Simulation summary

Calculations on orthorhombic ordered Cs0.5Rb0.5AlBr0.5Cl2.5 [Imm2] with DFT-PBEsol yield an a-axis lattice constant of 7.253 Å, a lattice parameter b of 7.319 Å, a lattice parameter c of 10.63 Å, a D_calc of 3.116 g/cm3 and an average distance from each atom to its closest neighbor of 2.665 Å.
Calculations on hexagonal Be3In [P-6m2] with PET-OMAD-S (machine-learned potential) yield a heat of formation of 0.63 eV/atom.
With DFT (LDA), we obtain for rhombohedral ScZnInO4 [R3m] an atomic volume of 12.3 Å³ per atom.
With SevenNet-l3i5 (machine-learned potential), we obtain for Zr2NbSiO8 [Cmmm] (remark: without LO-TO splitting) a highest phonon wavenumber at q = 0 (without LO–TO splitting) of 738 cm⁻¹.
With DFT-HSE06, we obtain for a sheet of PbSe (on the lattice of SnSe) an IP of 4.36 eV.
Calculations on rhombohedral ordered LiTa0.5Nb0.5S3 [R3] (+2% biaxial strain parallel to (0001)) with GW (G0W0 from PBEsol) yield a calculated lowest direct bandgap of 1.653 eV.
With DFT-r2SCAN, we obtain for rhombohedral Ca3WO6 [R-3] (+1% biaxial strain parallel to (0001)) an atomic volume of 14.1 Å³ per atom. In the lab, unstrained Ca3WO6 (P21/c) shows a volume of 12.91 Å³/atom (diffraction).
With CHGNet 0.3.0 (machine-learned potential), we obtain for HfZrTi2O8 [C222] an atomic volume of 13.1 Å³ per atom.
Calculations on cubic MgO [Pm-3n] with rigid-ion Morse (force field) yield an atomic volume of 15.0 Å³ per atom. As measured, MgO (Fm-3m) has a volume of 9.34 Å³/atom (300 K, diffraction).
With DFT-PBEsol, we obtain for InScO3 [R3c] a CBM effective mass of 0.39 m_0.
Calculations on cubic Cu2O [Pn-3m] (+2% uniaxial deformation along [111]) with rigid-ion Morse (force field) yield a lowest q = 0 optical phonon frequency ν_opt (minus sign if imaginary) of -29.40 cm⁻¹.
Calculations on tetragonal ScGaAlN3 [I4mm] (-3% biaxial strain in (001), no Poisson relaxation) with DFT-PBEsol yield a directionally averaged hole effective mass (harmonic mean) of 0.265 m_0, an E_strain of 30.97 meV per atom and an average in-plane stress (tensile positive) of -18.23 GPa.